Calculated properties

With HISS, we obtain for InAlNSb (R3m, No. 160) a DOS near E_F (about ±0.2 eV) of 0.326 states/eV per atom.
Calculations on MgCdZn2S4 (I-42m, No. 121) with r2SCAN meta-GGA yield a heat of formation of -1.1 eV per atom.
With r2SCAN meta-GGA, we obtain for ScRhZn4 (F-43m, No. 216) a heat of formation of -0.5 eV per atom.
With HSE06 hybrid DFT, we obtain for MnHfBr6 (R-3, No. 148) a heat of formation of -1.5 eV per atom.
Calculations on Pd4Se (P-421c) (+3.6% uniaxial strain along [001]) with HSE06 hybrid DFT yield a volume per atom of 16 Å3/atom.
With r2SCAN meta-GGA, we obtain for Ta3NbMo2 (P4/mmm) (remark: without LO-TO splitting) a maximum zone-center phonon frequency (no LO-TO splitting) of 224 cm-1.
Calculations on CaF2 (P42/mnm, No. 136) with PET-MAD-S 1.6 (machine-learned potential) yield a volume per atom of 16 Å3/atom. In the lab, CaF2 (Fm-3m) shows a volume of 13.59 Å³/atom (diffraction).
With r2SCAN+D4, we obtain for AlCu (P6/mmm, No. 191) a volume per atom of 15 Å3/atom. In experiments on AlCu (C2/m), the volume is 14.03 Å³/atom (diffraction).
With HSE06 hybrid DFT, we obtain for ZrRuTe (F-43m) a min. optical phonon freq. at Γ (imag. as negative) of 188.0 cm-1.
Calculations on MgYZn4 (P6/mmm, No. 191) with MS2 yield a heat of formation of -0.3 eV per atom.
With DFT (PBEsol), we obtain for Co2Fe (C2/c, No. 15) (+1.2% strain applied along the [010] axis) an a of 7.283 Å, a b lattice parameter of 4.360 Å, a unit cell dimension c of 4.750 Å, a density ρ of 8.964 g cm⁻³, a mean nearest-neighbor separation of 2.424 Å and a shortest Co–X distance (X in the first shell) of 2.424 Å.
With DFT (PBEsol), we obtain for PtPd2 (P-3m1) (+3% biaxial strain in the (0001) plane, other dimensions held) a theoretical band gap E_g of 0.0 eV.